DFT results

compound  symmetry  case  functional  remark  result  observed
Fe₂Ti₂Ba₂As₄O  I4/mmm  biaxial ε_∥ = +3.6%, (001) plane  PBE  doubtful  cell volume per atom 20.6 Å³/atom  unstrained Fe2Ti2Ba2As4O (I4/mmm): volume = 20.16 Å³/atom (298 K, diffraction)
PdRb₂F₆  Fm3̄m  biaxial ε_∥ = -3%, (001) plane  PBEsol  -  cell volume per atom 16.8 Å³/atom  unstrained PdRb2F6 (Fm-3m): volume = 17.48 Å³/atom (diffraction)
ZnIn2S4  I-4  -  PET-OMAD-S (machine-learned potential)  -  elastic constant C44 26.44 GPa; Voigt-Reuss-Hill Poisson ratio ν_VRH 0.279; v_L (polycrystal) 3.739 km/s; shear sound speed (polycrystalline) 2.071 km/s; Debye temperature derived from elastic moduli 240.1 K  -
Sn₄GeS₃Te₂  Cm  -  PBEsol  -  cell volume per atom 25.6 Å³/atom  -
Bi₂MnS₄  R3̄m  -  rev-vdW-DF2  -  cell volume per atom 23.4 Å³/atom  -
Hf₂SnN₄  Imma  -  PBE  -  E_form -0.94 eV atom⁻¹  -
ZrNbN2  P4/mmm  +1.2% biaxial strain in the (001) plane  r²SCAN  -  D(E) averaged from about 0.2 eV below to about 0.2 eV above E_F 0.456 states/eV per atom; average of the two in-plane principal stresses (tension taken as positive) 7.048 GPa  -
Al₂GaP₃  I4̄m2  -  PBEsol  without LO-TO splitting  highest Γ-point phonon frequency 448 cm⁻¹  -
TiMoRe2  Fm-3m  -2% biaxial strain in the (110) plane  PET-OMat-S (machine-learned potential)  -  cell volume per atom 14.9 Å³/atom  -
Cu₂CeGe₂  I4/mmm  biaxial ε_∥ = +2.25%, (001) plane  LDA  -  largest local magnetic moment (spin contribution) 0.555 Bohr magnetons  unstrained Cu2CeGe2 (I4/mmm): ordered moment = 0.74 μB (for Ce, incommensurate magnetic structure, neutron diffraction)
AlInScN₃  I4mm  -  PBEsol  doubtful  reciprocal of the direction-averaged inverse hole effective mass 0.586 mₑ  -
MnBi2P2I2  R-3m  -0.5% biaxial strain in the (0001) plane  rev-vdW-DF2  -  largest local magnetic moment (spin contribution) 4.051 Bohr magnetons; energy relative to the unstrained structure 0.452 meV/atom; average of the two in-plane principal stresses (tension taken as positive) -0.426 GPa  -